First-principles data

formula; space group; case; experiment; theory; remark; result
(100) LaBC surface; I4mm; 8.0 Å thin film; -; PBEsol; -; ionization potential (IP) 2.0 eV
BiSbTe3; Immm; -; -; MACE-MPA-0 (machine-learned potential); doubtful: it relaxed to a cell whose proportions differ from the given one's by over 8%; compression modulus 37 GPa
(010) Al2GeSiO7 surface; Cm; 7.8 Å thin film; -; PBE0@PBE; -; ionization potential (IP) 9.1 eV
(100) perovskite magnesium metagermanate surface; Pnma; 10.3 Å thin film; bulk MgGeO3 (Pbca): optical gap = 5.68 eV (polycrystal, 295 K, diffuse reflectance); HSE06@PBE; -; calculated electronic band gap 3.8 eV